La2MgTiO6 (P21/c) by RPBE → E_form -3.07 eV atom⁻¹
OU (Fm-3m, no. 225) by r²SCAN+rVV10, corrected for spin-orbit coupling → E_form -2.59 eV atom⁻¹
N2O6Sr (Pa-3, no. 205) by revPBE+D3 → E_form -1.09 eV atom⁻¹ [expt.: formation enthalpy = -975.9 kJ/mol (298 K)]
Heusler MnRh2Sn (Fm-3m, no. 225) by LAK → E_form -0.58 eV atom⁻¹
γ-CuI (F-43m) by PBE0 → E_form -0.39 eV atom⁻¹ [expt.: formation enthalpy = -0.351 eV/atom (marshite, 298 K)]
PbCuAsS3 (Pmn21) by HSE06, corrected for spin-orbit coupling → E_form -0.34 eV atom⁻¹
Ca5(BO3)3F (Cm) by RPBE → E_form -2.85 eV atom⁻¹
β-UO3 (P21) by r²SCAN → E_form -3.17 eV atom⁻¹ [expt.: formation enthalpy = -1220 kJ/mol (β)]
NaCl-type NTb by revTPSS → E_form -1.75 eV atom⁻¹ [expt.: formation enthalpy = -350 kJ/mol (powder, 298 K, oxide melt solution calorimetry)]
trirutile-type NiO6Ta2 by BEEF-vdW → E_form -2.38 eV atom⁻¹
monoclinic Al2O4Sr by r²SCAN → E_form -3.31 eV atom⁻¹ [expt.: formation enthalpy = -554.98 kcal/mol (298 K)]
Ge3Mo5 (P63/mcm, no. 193) by PET-OMATPES (a learned potential that was trained on r²SCAN), at its own relaxed structure and not DFT's → E_form -0.01 eV atom⁻¹